Computed values

| compound | symmetry | system | functional | remark | result | lab value |
|---|---|---|---|---|---|---|
| S1 Se1 Si1 | #2 | - | r2SCAN+D3(BJ) | - | lattice constant a 6.171 Å; lattice constant b 6.663 Å; lattice constant c 7.672 Å | - |
| Al4 As4 Cd1 Se1 | #160 | - | r²SCAN | - | lattice constant a 4.051 Å; lattice constant c 50.34 Å | - |
| C1 P3 Se3 Y8 | #166 | - | r²SCAN | - | lattice constant a 7.937 Å; lattice constant c 19.86 Å | - |
| V4AgS8 | I-4m2 | - | r²SCAN | - | lattice constant a 6.880 Å; lattice constant c 9.720 Å; density 4.101 g/cm³; mean distance to the nearest neighbour 2.328 Å; shortest distance between two atoms 2.297 Å | - |
| Mo2 S7 Se1 V2 | #156 | molybdenum-site chromium (site 1 of 2), 1 in every 6 substituted | rVV10 | - | lattice constant a 3.221 Å; lattice constant c 24.61 Å; mean distance from the doped site to its 6 nearest neighbours 2.356 Å; change in volume per atom -0.810 % | - |
| Mo1 S4 Ta1 | #1 | - | r2SCAN+D3(BJ) | - | lattice constant a 5.633 Å; lattice constant b 6.334 Å; lattice constant c 6.517 Å | - |
| LiGaSi | F-43m | - | r²SCAN | - | lattice constant a 5.830 Å | a = 6.091 Å (diffraction) |
| La2 Sb1 Se1 | - | film, in (11-20) orientation,, slab thickness ca. 9 Å, Miller indices {110} referred to the underlying cubic lattice | PBEsol | - | lattice constant a 7.604 Å; lattice constant b 7.670 Å; mean distance to the nearest neighbour 3.009 Å; height between the outermost atoms 7.005 Å | - |
| Ag2 Au3 | #139 | - | r²SCAN | - | lattice constant a 2.910 Å; lattice constant c 20.57 Å; density 15.38 g/cm³; mean distance to the nearest neighbour 2.900 Å; shortest distance between two atoms 2.898 Å | - |
| C1 Cr2 O1 | #63 | - | PBEsol | doubtful: the cells may be in different spin or electronic states, so their differences needn't come from the stated change | lattice constant a 2.904 Å; lattice constant b 5.026 Å; lattice constant c 9.500 Å; density 6.324 g/cm³; mean distance to the nearest neighbour 2.003 Å; mean distance from Cr to its 6 nearest neighbours 2.060 Å | - |
| As1 Cd1 Ge1 P1 Sn1 | #1 | arsenic-site sulfur, 1 in every 7 substituted | r²SCAN | - | lattice constant a 3.855 Å; lattice constant b 5.138 Å; lattice constant c 6.612 Å; mean distance from the doped site to its 4 nearest neighbours 2.638 Å; change in volume per atom -0.152 % | - |
| SrAcO2I | I4mm | S substituting for I, 1 in 5 | r²SCAN | - | lattice constant a 4.298 Å; lattice constant c 13.75 Å; mean distance from the doped site to its 22 nearest neighbours 4.071 Å; change in volume per atom -1.627 % | - |